monoclinic AsTe2 in C2/m
functional: DFT (r2SCAN)
energy of formation: 0.1 eV per atom

ScTi5W2Zn4 in I4/mmm
functional: PET-OMat-S (machine-learned potential)
volume: 16 Å³ per atom

orthorhombic ordered Ta0.5Nb0.5Mo4 in Cmmm
functional: hybrid DFT (HSE06)
density of states within about 0.4 eV of the Fermi level: 0.372 states/eV per atom
highest zone-centre vibration of the computed cell: 284.5 cm⁻¹

rhombohedral GaAl6N3P4 in R3m
functional: hybrid DFT (HSE06)
remark: doubtful: it includes the strain energy of another functional's geometry
energy of formation: -0.6 eV per atom

R-phase BiFeO3, -2% biaxial strain in the (0001) plane
functional: SCAN+rVV10
volume: 12 Å³ per atom
measured: unstrained BiFeO3 (R3c): volume = 12.36 Å³/atom (296 K, diffraction)

tetragonal ordered Mg0.5Zn0.5Te in P-4m2
functional: DFT (r2SCAN)
static permittivity: 9

orthorhombic TiAgGa in Amm2
functional: DFT (r2SCAN)
volume: 16 Å³ per atom

rhombohedral Co3NiTe8 in R-3
functional: DFT (r2SCAN)
energy of formation: -0.1 eV per atom

trigonal ordered CdBeS0.5Te1.5 in P3m1
functional: PET-MAD-S 1.6 (machine-learned potential)
energy of formation: -0.4 eV per atom

BiVO4 in C2/m
functional: DFT (r2SCAN)
mean electron mass: 1.43 electron masses

trigonal FrAu3S2 in P-3m1
functional: DFT (r2SCAN)
energy of formation: -0.6 eV per atom

Ga2B4N3P3 in C222
functional: PET-OMAD-S (machine-learned potential)
volume: 10 Å³ per atom

tetragonal Mg2LaZn2 in I4/mmm, -1% biaxial strain in the (110) plane
functional: DFT (r2SCAN)
lowest optical phonon at the zone centre (negative if imaginary): 96.98 cm⁻¹

Ta3NbCo4Si4 in P-43m
functional: SevenNet-0 (machine-learned potential)
bulk modulus: 210 GPa

tetragonal Hf2Mo2CN3 in P4/mmm
functional: DFT (PBEsol)
bulk modulus: 312 GPa

CoNi3 in R-3m, +2.4% biaxial strain in the (0001) plane, other dimensions held
functional: DFT (PBEsol)
lowest optical phonon at the zone centre (negative if imaginary): 107.7 cm⁻¹

cubic Ta2RuRh in Fm-3m
functional: PET-OMat-S (machine-learned potential)
lowest optical phonon at the zone centre (negative if imaginary): -69.16 cm⁻¹

hexagonal Ti3Mo3Ge2Si in P-62m, +1% uniaxial strain along [0001]
functional: DFT (r2SCAN)
lowest optical phonon at the zone centre (negative if imaginary): 122.7 cm⁻¹

orthorhombic Zr2VN3 in Amm2
functional: SevenNet-0 (machine-learned potential)
lowest optical phonon at the zone centre (negative if imaginary): 34.08 cm⁻¹

LaYS2 in R3m
functional: DFT (r2SCAN)
lattice constant a: 3.955 Å
lattice constant c: 20.98 Å
density: 5.119 g/cm³
mean distance to the nearest neighbour: 2.796 Å

tetragonal MgPd5As in P4/mmm
functional: DFT (r2SCAN)
remark: without LO-TO splitting
top optical phonon: 247 cm⁻¹

orthorhombic ordered Ba0.5Ca0.5 in Cmmm, on the lattice of BaSr
functional: hybrid DFT (HSE06)
density of states within about 0.2 eV of the Fermi level: 1.159 states/eV per atom
mean Fermi velocity: 2.763 10⁵ m/s

Cs2Bi2O5 in P1, -1.5% uniaxial strain along [100]
functional: hybrid DFT (HSE06)
computed smallest direct gap: 2.453 eV

rhombohedral Ag2Ni3As in R-3m
functional: DFT (r2SCAN)
density: 9.587 g/cm³
mean distance to the nearest neighbour: 2.471 Å
lattice constant a: 5.035 Å
lattice constant c: 11.05 Å
mean distance from the Ag site to its 16 nearest neighbours: 2.883 Å

Sb2AsS2 in C2/m, at 3 GPa
functional: HSE06+D3(BJ)
remark: doubtful: the gap is so narrow that the bands may be crossed or inverted
computed smallest direct gap: 0.348 eV

tetragonal ordered In0.5Ga0.25Al0.25Sb in P-4m2
functional: DFT (PBEsol)
elastic constant C44: 30.39 GPa
Poisson's ratio (Hill average): 0.282
Vickers hardness (empirical estimate): 3.552 GPa
longitudinal speed of sound in a polycrystal: 3.807 km/s
transverse speed of sound in a polycrystal: 2.098 km/s
elastic Debye temperature: 220.2 K

hexagonal HfPtGa in P63/mmc
functional: optB88-vdW
density of states within about 0.2 eV of the Fermi level: 0.526 states/eV per atom
shear modulus (Hill average): 55.93 GPa
Young's modulus (Hill average): 150.2 GPa
elastic constant C11: 287.8 GPa
elastic constant C12: 131.9 GPa
elastic constant C13: 114.4 GPa

tetragonal Zr3MoRh2 in P4/mmm
functional: DFT (r2SCAN)
volume: 18 Å³ per atom

Ta2GaC MAX phase, +2.4% uniaxial strain along [1-100], other dimensions held
functional: r2SCAN+SOC
density of states within about 0.2 eV of the Fermi level: 0.406 states/eV per atom
energy relative to the unstrained cell: 8.501 meV/atom
uniaxial stress, positive in tension: 7.666 GPa

SrMgZn2Ge2 in P-3m1
functional: r2SCAN+rVV10
volume: 20 Å³ per atom

trigonal Ga5AlAs6 in P3m1
functional: hybrid DFT (HSE06)
computed band gap: 1.4 eV

Y2BiO2 in I4/mmm, +1.2% biaxial strain in the (100) plane
functional: DFT (PBEsol)
remark: without LO-TO splitting
top optical phonon: 534 cm⁻¹